DFT results

Within G0W0 from r²SCAN, Li₆MgBr₆Cl₂ (Fm-3m) (start: r²SCAN) is found to have a lowest direct QP gap from one-shot GW starting from r2SCAN of 7.85 eV and an offset of the smallest direct gap above the band gap in G0W0 starting from r2SCAN of 0.00 eV. Within G0W0 from r²SCAN, MgIn2Se4 (R-3m) (start: r²SCAN) is found to have a lowest direct QP gap from one-shot GW starting from r2SCAN of 1.74 eV and an offset of the smallest direct gap above the band gap in G0W0 starting from r2SCAN of 0.00 eV. Within G0W0 from r²SCAN, K2AuSb (Cmcm) (start: r²SCAN) is found to have a lowest direct QP gap from one-shot GW starting from r2SCAN of 2.00 eV and an offset of the smallest direct gap above the band gap in G0W0 starting from r2SCAN of 0.12 eV. HfZrO4 (Pm) was studied in G0W0 from r²SCAN, where its lowest direct QP gap from one-shot GW starting from r2SCAN equals 5.93 eV and its offset of the smallest direct gap above the band gap in G0W0 starting from r2SCAN equals 0.33 eV. Within G0W0 from r²SCAN, Na₂S (R3m) (start: r²SCAN) is found to have a lowest direct QP gap from one-shot GW starting from r2SCAN of 4.40 eV and an offset of the smallest direct gap above the band gap in G0W0 starting from r2SCAN of 0.00 eV. zincblende AlSb was studied in G0W0 from r²SCAN, where its lowest direct QP gap from one-shot GW starting from r2SCAN equals 2.44 eV and its offset of the smallest direct gap above the band gap in G0W0 starting from r2SCAN equals 0.41 eV. In the lab, it shows a smallest direct gap of 2.3 eV (zincblende, 295 K, critical point E0, electroreflectance). Y₃GaO₆ (Cmc2₁) (start: r²SCAN) was studied in G0W0 from r²SCAN, where its lowest direct QP gap from one-shot GW starting from r2SCAN equals 6.19 eV and its offset of the smallest direct gap above the band gap in G0W0 starting from r2SCAN equals 0.15 eV. Experimentally, it has a band gap of 5.49 eV (powder, UV-visible absorption). Cs₂YAcO₄ (P3m1) (start: r²SCAN) was studied in G0W0 from r²SCAN, where its lowest direct QP gap from one-shot GW starting from r2SCAN equals 4.51 eV and its offset of the smallest direct gap above the band gap in G0W0 starting from r2SCAN equals 0.00 eV. Within G0W0 from r²SCAN, MgIn₂Te₄ (P-42m) (start: r²SCAN) is found to have a lowest direct QP gap from one-shot GW starting from r2SCAN of 1.83 eV and an offset of the smallest direct gap above the band gap in G0W0 starting from r2SCAN of 0.00 eV. Within G0W0 from r²SCAN, PdBrCl (P2₁) is found to have a lowest direct QP gap from one-shot GW starting from r2SCAN of 2.03 eV and an offset of the smallest direct gap above the band gap in G0W0 starting from r2SCAN of 0.34 eV. SnO (Iba2) (start: r²SCAN) was studied in G0W0 from r²SCAN, where its lowest direct QP gap from one-shot GW starting from r2SCAN equals 3.39 eV and its offset of the smallest direct gap above the band gap in G0W0 starting from r2SCAN equals 0.94 eV. As measured, SnO (P4/nmm) has a smallest direct gap of 2.27 eV. Within G0W0 from r²SCAN, α-TiNBr (Pmmn) (start: r²SCAN) is found to have a lowest direct QP gap from one-shot GW starting from r2SCAN of 1.43 eV and an offset of the smallest direct gap above the band gap in G0W0 starting from r2SCAN of 0.00 eV.